First-principles data

formula, space group, case, method, remark, result, observed
GdAg2In, Pm-3m, -, PET-OMat-S (machine-learned potential), -, volume 22.8 Å³/atom, GdAg2In (Fm-3m): volume 21.12 Å³/atom (diffraction)
Sr2IrO4, P4/mmm, -2% biaxial strain in the (100) plane, PBEsol, -, magnetic moment 0.00 μB/atom, "unstrained Sr2IrO4 (I41/acd): saturation moment per atom 0.0071 μB (polycrystal, 5 K, weak ferromagnet, value at 70 kOe, magnetometry)"
HfMoVTe6, P3m1, -, optB88-vdW, -, density of states within about 0.2 eV of the Fermi level 0.574 states/eV per atom; spin polarisation near the Fermi level 42.84 %; largest spin moment on one atom 1.573 μB, -
TaRh3Co3Al, Amm2, -, HSE06, -, density of states within about 0.2 eV of the Fermi level 0.481 states/eV per atom, -
TiMoS2Se2, P3m1, -, r2SCAN+D3(BJ), -, density of states within about 0.2 eV of the Fermi level 0.257 states/eV per atom, -
SbGaNAs, Pmm2, -, MACE-MPA-0 (machine-learned potential), doubtful: it relaxed to a cell whose proportions differ from the given one's by over 8%, formation energy 0.15 eV/atom, -
CrVZrN3, P3m1, +0.75% biaxial strain in the (0001) plane, r²SCAN, doubtful, volume 10.2 Å³/atom, -
Zn3STe2, P3m1, "+1% uniaxial strain along [1-100], other dimensions held", HSEsol, -, calculated smallest direct gap 1.065 eV, -
Sn2Si5C4Ge3, R3m, at 0.5 GPa, r2SCAN+rVV10, -, volume 16.4 Å³/atom, -
KFeSe2, C2/c, -1.5% biaxial strain in the (001) plane, TASK, -, largest spin moment on one atom 3.564 μB, "unstrained KFeSe2 (C2/c): ordered moment 3 μB (powder, for Fe, neutron diffraction)"
IrAlO4, Pmmn, -, PBEsol, -, density of states within about 0.4 eV of the Fermi level 0.342 states/eV per atom; energy relative to the I41md order 2.627 meV/atom, -
CoMo2Si2, C2/m, on the lattice of CoTi2Si2, r²SCAN, -, density of states within about 0.2 eV of the Fermi level 0.790 states/eV per atom, -